Computed values

Compound, Space group, System, Method, Result, experiment
Al5 As2 Ga2 Sb5, "R3m, rhombohedral", -, PET-OMat-S (machine-learned potential), modulus of rigidity (Hill average) 30.20 GPa; E_VRH 75.79 GPa; second-order elastic constant C11 96.45 GPa; second-order elastic constant C12 31.89 GPa; second-order elastic constant C13 25.07 GPa; second-order elastic constant C33 106.4 GPa, -
Au3 Sb1, "Pm-3m, cubic", -, PET-OMat-S (machine-learned potential), modulus of rigidity (Hill average) 15.87 GPa; E_VRH 45.30 GPa; second-order elastic constant C11 132.2 GPa; second-order elastic constant C12 88.78 GPa; second-order elastic constant C44 12.85 GPa; Hill-averaged Poisson ratio 0.427, -
As3 Be2 P1 Si1 Sn1, "P1, triclinic", -, PET-OMat-S (machine-learned potential), modulus of rigidity (Hill average) 48.40 GPa; E_VRH 117.8 GPa; Hill-averaged Poisson ratio 0.217; longitudinal sound velocity vl (polycrystalline) 5.587 km/s; shear sound speed (polycrystalline) 3.357 km/s; elastic-constant Debye temperature TD 405.1 K, -
Sc3 Zn4, "I4/mmm, tetragonal", -, MACE-MPA-0 (machine-learned potential), modulus of rigidity (Hill average) 35.76 GPa; E_VRH 90.84 GPa; second-order elastic constant C11 98.70 GPa; second-order elastic constant C12 36.54 GPa; second-order elastic constant C13 56.33 GPa; second-order elastic constant C33 101.2 GPa, -
Al1 Cu8, "I4/mmm, tetragonal", -, MACE-MPA-0 (machine-learned potential), modulus of rigidity (Hill average) 44.69 GPa; E_VRH 120.1 GPa; second-order elastic constant C11 221.2 GPa; second-order elastic constant C12 50.36 GPa; second-order elastic constant C13 115.8 GPa; second-order elastic constant C33 151.4 GPa, -
Hf3ZrC2, R-3m, -, PET-MAD-S 1.6 (machine-learned potential), modulus of rigidity (Hill average) 65.82 GPa; E_VRH 163.6 GPa; second-order elastic constant C11 259.3 GPa; second-order elastic constant C12 48.93 GPa; second-order elastic constant C13 35.21 GPa; second-order elastic constant C33 205.3 GPa, -
Li3LuAs2, P-3m1, -, SevenNet-l3i5 (machine-learned potential), modulus of rigidity (Hill average) 37.28 GPa; E_VRH 91.98 GPa; second-order elastic constant C11 116.8 GPa; second-order elastic constant C12 29.52 GPa; second-order elastic constant C13 29.64 GPa; second-order elastic constant C33 107.4 GPa, -
K2In2IBr5, P1, -, DFT-PBEsol, modulus of rigidity (Hill average) 5.14 GPa; E_VRH 13.93 GPa; Hill-averaged Poisson ratio 0.354; longitudinal sound velocity vl (polycrystalline) 2.447 km/s; shear sound speed (polycrystalline) 1.162 km/s, -
CsCl-type FeRh, -, -, PET-OMat-S (machine-learned potential), modulus of rigidity (Hill average) 49.65 GPa; E_VRH 136.9 GPa; second-order elastic constant C11 207.3 GPa; second-order elastic constant C12 179.7 GPa; second-order elastic constant C44 108.2 GPa; Hill-averaged Poisson ratio 0.379, Young's modulus 170 GPa (measured Young's modulus)
Rh1 V1, "P4/mmm, tetragonal", -, MACE-MPA-0 (machine-learned potential), modulus of rigidity (Hill average) 89.54 GPa; E_VRH 236.0 GPa; second-order elastic constant C11 381.5 GPa; second-order elastic constant C12 82.18 GPa; second-order elastic constant C13 166.9 GPa; second-order elastic constant C33 355.1 GPa, -
Co5 Pd2 Pt3, "P3m1, trigonal", -, EAM (force field), modulus of rigidity (Hill average) 60.93 GPa; E_VRH 167.4 GPa; second-order elastic constant C11 318.1 GPa; second-order elastic constant C12 201.9 GPa; second-order elastic constant C13 161.4 GPa; second-order elastic constant C33 308.4 GPa, -
Hf2 Si4 Ta1 W4 Zr1, "Amm2, orthorhombic", -, PET-MAD-S 1.6 (machine-learned potential), modulus of rigidity (Hill average) 112.3 GPa; E_VRH 282.8 GPa; Hill-averaged Poisson ratio 0.259; longitudinal sound velocity vl (polycrystalline) 5.154 km/s; shear sound speed (polycrystalline) 2.939 km/s; elastic-constant Debye temperature TD 388.2 K, -
antifluorite Mg2Ge, -, -, PET-OMat-S (machine-learned potential), modulus of rigidity (Hill average) 37.05 GPa; E_VRH 89.46 GPa; second-order elastic constant C11 103.9 GPa; second-order elastic constant C12 24.50 GPa; second-order elastic constant C44 35.39 GPa; Hill-averaged Poisson ratio 0.207, "shear modulus 46.8 GPa (Voigt average from measured stiffnesses), C11 117.9 GPa, C12 23 GPa (sound velocities), C44 46.5 GPa"
La1 Nb1 O6 Pb2, "C2/m, monoclinic", -, SevenNet-l3i5+D3(BJ) (machine-learned potential), modulus of rigidity (Hill average) 36.32 GPa; E_VRH 97.27 GPa; Hill-averaged Poisson ratio 0.339; longitudinal sound velocity vl (polycrystalline) 4.338 km/s; shear sound speed (polycrystalline) 2.140 km/s; elastic-constant Debye temperature TD 286.7 K, -
O1 Ti1 Y3, "Pm-3m, cubic", lattice fixed to that of Y3ZrO, SevenNet-l3i5 (machine-learned potential), modulus of rigidity (Hill average) 25.34 GPa; E_VRH 67.71 GPa; second-order elastic constant C11 102.6 GPa; second-order elastic constant C12 51.86 GPa; second-order elastic constant C44 25.31 GPa; Hill-averaged Poisson ratio 0.336, -
Hg2 Se4 Te1 Zn3, "Imm2, orthorhombic", -, Stillinger-Weber (force field), modulus of rigidity (Hill average) 22.87 GPa; E_VRH 60.94 GPa; Hill-averaged Poisson ratio 0.332; longitudinal sound velocity vl (polycrystalline) 3.690 km/s; shear sound speed (polycrystalline) 1.849 km/s; elastic-constant Debye temperature TD 208.9 K, -